{"formula": "ordered Ti2Sn0.5Si0.5C", "sg": "P-6m2", "xc": "DFT-r2SCAN", "length of lattice vector a [angstrom]": 3.111, "length of lattice vector c [angstrom]": 13.24, "density [g/cm³]": 5.422, "mean nearest-neighbor separation [angstrom]": 2.298, "distance from tin to the closest atom in its first coordination shell [angstrom]": 2.949, "distance from tin to the furthest atom in its first coordination sphere [angstrom]": 3.111}
{"formula": "La4Mg4N4SO3", "sg": "Cm", "case": "(001) in-plane biaxial strain of +4.5%", "xc": "DFT-HSE06", "length of lattice vector a [angstrom]": 12.14, "b [angstrom]": 8.034, "length of lattice vector c [angstrom]": 8.175, "density [g/cm³]": 4.577, "mean nearest-neighbor separation [angstrom]": 2.162, "distance from oxygen to the closest atom in its first coordination shell [angstrom]": 1.982}
{"formula": "CuAsO4", "sg": "C2/m", "xc": "r2SCAN+D3(BJ)", "length of lattice vector a [angstrom]": 9.237, "b [angstrom]": 2.719, "length of lattice vector c [angstrom]": 5.923, "density [g/cm³]": 5.345, "mean nearest-neighbor separation [angstrom]": 1.823, "angle β between the conventional lattice vectors a and c [°]": 122.3}
{"formula": "Ca2HgO2Br2", "sg": "C2/m", "xc": "DFT-r2SCAN", "length of lattice vector a [angstrom]": 12.08, "b [angstrom]": 3.779, "length of lattice vector c [angstrom]": 8.175, "density [g/cm³]": 5.253, "mean nearest-neighbor separation [angstrom]": 2.435, "angle β between the conventional lattice vectors a and c [°]": 126.8}
{"formula": "Fe4Co3Pd", "sg": "I4/mmm", "xc": "DFT-PBEsol", "length of lattice vector a [angstrom]": 3.834, "length of lattice vector c [angstrom]": 12.59, "density [g/cm³]": 9.090, "mean nearest-neighbor separation [angstrom]": 2.441}
{"formula": "NiCo5Rh4", "sg": "P-6m2", "case": "[11-20] axis strained uniaxially by +2%", "xc": "DFT-PBEsol", "length of lattice vector a [angstrom]": 2.587, "length of lattice vector c [angstrom]": 20.37, "density [g/cm³]": 10.62, "mean nearest-neighbor separation [angstrom]": 2.477, "distance from nickel to the closest atom in its first coordination shell [angstrom]": 2.435, "distance from nickel to the furthest atom in its first coordination sphere [angstrom]": 2.639}
{"formula": "O", "sg": "I4/mmm", "measured": "O (solid): density 1.568 g/cm³ (0 K)", "xc": "r2SCAN+D3(BJ)", "length of lattice vector a [angstrom]": 2.348, "length of lattice vector c [angstrom]": 7.492, "density [g/cm³]": 2.572}
{"formula": "Ti3Se4", "sg": "C2/m", "case": "+0.75% uniaxial strain along [001]", "xc": "DFT-PBEsol", "length of lattice vector a [angstrom]": 13.35, "b [angstrom]": 3.468, "length of lattice vector c [angstrom]": 6.430, "density [g/cm³]": 5.808, "mean nearest-neighbor separation [angstrom]": 2.538, "distance from titanium to the closest atom in its first coordination shell [angstrom]": 2.515}
{"formula": "ordered Mo0.5W0.5Pt2Si3", "sg": "Pm", "case": "(001) in-plane biaxial strain of -2%", "xc": "DFT-r2SCAN", "length of lattice vector a [angstrom]": 5.390, "b [angstrom]": 3.429, "length of lattice vector c [angstrom]": 9.340, "density [g/cm³]": 11.82, "mean nearest-neighbor separation [angstrom]": 2.424, "distance from molybdenum to the closest atom in its first coordination shell [angstrom]": 2.496}
{"formula": "Mg5Zn", "sg": "Amm2", "xc": "DFT-r2SCAN", "length of lattice vector a [angstrom]": 4.960, "b [angstrom]": 3.169, "length of lattice vector c [angstrom]": 15.86, "density [g/cm³]": 2.489, "mean nearest-neighbor separation [angstrom]": 3.002, "distance from magnesium to the closest atom in its first coordination shell [angstrom]": 2.962}
{"formula": "ZnLi3Co8Ge4", "sg": "I4/mmm", "xc": "DFT-PBEsol", "length of lattice vector a [angstrom]": 5.672, "length of lattice vector c [angstrom]": 11.02, "density [g/cm³]": 7.942, "mean nearest-neighbor separation [angstrom]": 2.404}
{"formula": "AgPtCa4", "sg": "C2/c", "case": "(001) in-plane biaxial strain of +0.8%", "xc": "DFT-r2SCAN", "length of lattice vector a [angstrom]": 9.503, "b [angstrom]": 13.77, "length of lattice vector c [angstrom]": 6.708, "density [g/cm³]": 4.226, "mean nearest-neighbor separation [angstrom]": 2.999, "distance from platinum to the closest atom in its first coordination shell [angstrom]": 2.939}
{"formula": "Co8AgNiPt2", "sg": "P2/m", "case": "[010] axis strained uniaxially by -2%", "xc": "DFT-PBEsol", "length of lattice vector a [angstrom]": 5.191, "b [angstrom]": 3.491, "length of lattice vector c [angstrom]": 8.225, "density [g/cm³]": 12.04, "mean nearest-neighbor separation [angstrom]": 2.464, "distance from silver to the closest atom in its first coordination shell [angstrom]": 2.595}
{"formula": "TaW3Se8", "sg": "P-6m2", "xc": "r2SCAN+rVV10", "length of lattice vector a [angstrom]": 3.345, "length of lattice vector c [angstrom]": 26.19, "density [g/cm³]": 8.930, "mean nearest-neighbor separation [angstrom]": 2.549, "distance from selenium to the closest atom in its first coordination shell [angstrom]": 2.542, "distance from selenium to the furthest atom in its first coordination sphere [angstrom]": 2.572}
{"formula": "SeBr3", "sg": "Cm", "case": "pressure: 1 GPa", "xc": "HSE06+D3", "length of lattice vector a [angstrom]": 6.617, "b [angstrom]": 11.27, "length of lattice vector c [angstrom]": 6.992, "density [g/cm³]": 4.341, "mean nearest-neighbor separation [angstrom]": 2.453, "distance from bromine to the closest atom in its first coordination shell [angstrom]": 2.362}
{"formula": "C10H4Cl2N2S", "sg": "P-1", "case": "pressure: 1.5 GPa", "measured": "C10H4Cl2N2S (P-1): a = 6.888, b = 8.696, c = 9.612 Å (single crystal, 299 K, single-crystal diffraction, on the paper's own axes)", "xc": "HSE06+D3", "length of lattice vector a [angstrom]": 6.610, "b [angstrom]": 8.443, "length of lattice vector c [angstrom]": 9.210, "density [g/cm³]": 1.891, "mean nearest-neighbor separation [angstrom]": 1.280, "distance from hydrogen to the closest atom in its first coordination shell [angstrom]": 1.081}
{"formula": "Al4ScYN6", "sg": "Pm", "case": "[001] axis strained uniaxially by +2.4%", "xc": "DFT-PBEsol", "length of lattice vector a [angstrom]": 5.243, "b [angstrom]": 3.036, "length of lattice vector c [angstrom]": 7.623, "density [g/cm³]": 4.459, "mean nearest-neighbor separation [angstrom]": 2.095, "distance from aluminum to the closest atom in its first coordination shell [angstrom]": 2.018}
{"formula": "Nb3Ta10", "sg": "P-1", "case": "pressure: 12 GPa", "xc": "DFT-r2SCAN", "length of lattice vector a [angstrom]": 5.380, "b [angstrom]": 5.387, "length of lattice vector c [angstrom]": 7.941, "density [g/cm³]": 15.60, "mean nearest-neighbor separation [angstrom]": 2.789, "distance from niobium to the closest atom in its first coordination shell [angstrom]": 2.769}
{"formula": "tetragonal BaO2", "sg": "I4/mmm", "measured": "a = 3.806, c = 6.841 Å (C11), density 5.43 g/cm³ (tetragonal)", "xc": "DFT-PBEsol", "length of lattice vector a [angstrom]": 3.790, "density [g/cm³]": 5.755, "mean nearest-neighbor separation [angstrom]": 1.873}
{"formula": "Co6SiSb", "sg": "P4/mmm", "case": "[001] axis strained uniaxially by -2.25%", "xc": "DFT-PBEsol", "length of lattice vector a [angstrom]": 3.588, "length of lattice vector c [angstrom]": 6.870, "density [g/cm³]": 9.451, "mean nearest-neighbor separation [angstrom]": 2.425, "distance from silicon to the closest atom in its first coordination shell [angstrom]": 2.388, "distance from silicon to the furthest atom in its first coordination sphere [angstrom]": 2.537}
{"formula": "ramsdellite TiO2", "case": "[010] axis strained uniaxially by +3%", "measured": "TiO2 (Pnma): a = 9.459, b = 2.958, c = 4.902 Å (diffraction, on the paper's own axes); unstrained TiO2 (TiO2-R (ramsdellite), Pnma): density 3.87 g/cm³", "xc": "DFT-HSE06", "length of lattice vector a [angstrom]": 9.379, "b [angstrom]": 3.043, "length of lattice vector c [angstrom]": 4.856, "density [g/cm³]": 3.828, "mean nearest-neighbor separation [angstrom]": 1.886, "distance from titanium to the closest atom in its first coordination shell [angstrom]": 1.869}
{"formula": "Cu3P2O8", "sg": "P-1", "measured": "a = 4.853, b = 5.285, c = 6.182 Å (X-ray diffraction, on the paper's own axes)", "xc": "DFT-r2SCAN", "remark": "not the ground state", "length of lattice vector a [angstrom]": 4.848, "b [angstrom]": 5.345, "length of lattice vector c [angstrom]": 6.176, "density [g/cm³]": 4.449, "mean nearest-neighbor separation [angstrom]": 1.629}
{"formula": "Pb4Cu4TeSSe4", "sg": "P-1", "case": "-2.4% biaxial strain in the (100) plane", "xc": "DFT-r2SCAN", "length of lattice vector a [angstrom]": 6.740, "b [angstrom]": 7.220, "length of lattice vector c [angstrom]": 7.963, "density [g/cm³]": 7.886, "mean nearest-neighbor separation [angstrom]": 2.573, "distance from tellurium to the closest atom in its first coordination shell [angstrom]": 2.671}
{"formula": "Ir8Fe", "sg": "I4/mmm", "case": "(001) in-plane biaxial strain of +3%", "xc": "DFT-r2SCAN", "length of lattice vector a [angstrom]": 8.362, "length of lattice vector c [angstrom]": 3.731, "density [g/cm³]": 20.29, "mean nearest-neighbor separation [angstrom]": 2.703, "distance from iridium to the closest atom in its first coordination shell [angstrom]": 2.701, "distance from iridium to the furthest atom in its first coordination sphere [angstrom]": 2.800}
{"formula": "GeSb4Se7", "sg": "P-3m1", "case": "pressure: 8 GPa", "xc": "r2SCAN+rVV10", "length of lattice vector a [angstrom]": 3.889, "length of lattice vector c [angstrom]": 21.10, "density [g/cm³]": 6.682, "mean nearest-neighbor separation [angstrom]": 2.744, "distance from antimony to the closest atom in its first coordination shell [angstrom]": 2.735, "distance from antimony to the furthest atom in its first coordination sphere [angstrom]": 2.904}
{"formula": "MgV2O5", "sg": "Cmcm", "case": "+2.4% uniaxial strain along [001]", "measured": "MgV2O5 (Cmcm): a = 3.692 Å (X-ray diffraction, on the paper's own axes)", "xc": "DFT-r2SCAN", "length of lattice vector a [angstrom]": 3.623, "b [angstrom]": 9.987, "length of lattice vector c [angstrom]": 11.26, "density [g/cm³]": 3.362, "mean nearest-neighbor separation [angstrom]": 1.804, "distance from oxygen to the closest atom in its first coordination shell [angstrom]": 1.634}
{"formula": "Ni3GeS4", "sg": "Pmm2", "xc": "DFT-r2SCAN", "length of lattice vector a [angstrom]": 3.596, "b [angstrom]": 7.166, "length of lattice vector c [angstrom]": 5.157, "density [g/cm³]": 4.710, "mean nearest-neighbor separation [angstrom]": 2.180}
{"formula": "NaICl2", "sg": "P63/mmc", "xc": "DFT-HSE06", "length of lattice vector a [angstrom]": 4.441, "length of lattice vector c [angstrom]": 15.48, "density [g/cm³]": 2.772, "mean nearest-neighbor separation [angstrom]": 2.634}
{"formula": "WAs", "sg": "Cmcm", "case": "(001) in-plane biaxial strain of +3%", "xc": "DFT-r2SCAN", "length of lattice vector a [angstrom]": 3.363, "b [angstrom]": 9.284, "length of lattice vector c [angstrom]": 12.47, "density [g/cm³]": 13.24, "mean nearest-neighbor separation [angstrom]": 2.560, "distance from arsenic to the closest atom in its first coordination shell [angstrom]": 2.528}
{"formula": "Zn2Mg2Sr", "sg": "I4/mmm", "xc": "DFT-PBEsol", "length of lattice vector a [angstrom]": 4.417, "length of lattice vector c [angstrom]": 12.02, "density [g/cm³]": 3.781, "mean nearest-neighbor separation [angstrom]": 2.804}
{"formula": "As2PTe3", "sg": "Cm", "xc": "r2SCAN+D3(BJ)", "length of lattice vector a [angstrom]": 47.20, "b [angstrom]": 3.940, "length of lattice vector c [angstrom]": 6.824, "density [g/cm³]": 5.942, "mean nearest-neighbor separation [angstrom]": 2.626, "angle β between the conventional lattice vectors a and c [°]": 96.90}
{"formula": "Sn3In2Pd3", "sg": "R-3m", "xc": "DFT-r2SCAN", "length of lattice vector a [angstrom]": 6.668, "length of lattice vector c [angstrom]": 12.81, "density [g/cm³]": 9.137, "mean nearest-neighbor separation [angstrom]": 2.875, "distance from indium to the closest atom in its first coordination shell [angstrom]": 2.875, "distance from indium to the furthest atom in its first coordination sphere [angstrom]": 2.875}